Computed values

At the DFT-r2SCAN level, GdVO4 (space group I41/amd) shows a volume of 13.7 Å³ per atom. In experiments on it, the volume is 13.63 Å³/atom (diffraction).
At the N12 level, Y2Ir2Cd (space group Immm) shows a formation energy of -0.61 eV per atom.
At the DFT (LDA) level, the tantalum titanium hafnium silicide TaTiHf$_{4}$Si$_{4}$ (space group P4/m) shows a density of states within about 0.4 eV of the Fermi level of 0.637 states/eV per atom.
According to DFT-r2SCAN, Zr$_{2}$Ni$_{2}$Sn intermetallic (space group Cmmm) (remark: without LO-TO splitting) has a highest zone-center phonon of 251 cm⁻¹.
According to DFT-PBEsol, Al$_{5}$InAs$_{3}$P$_{3}$ (space group P3m1) ((0001) biaxial strain, ε = -3%) (remark: without LO-TO splitting) has a highest zone-center phonon of 467 cm⁻¹.
According to HSE03, ScNi$_{4}$Pb intermetallic (space group Cmmm) has a density of states within about 0.2 eV of the Fermi level of 0.642 states/eV per atom.
At the DFT-r2SCAN level, NbNi2Cu (space group P4/mmm) shows a volume of 12.7 Å³ per atom.
At the MS2 level, PbSi$_{5}$C$_{6}$ (space group P31m) shows a calculated band gap of 2.46 eV.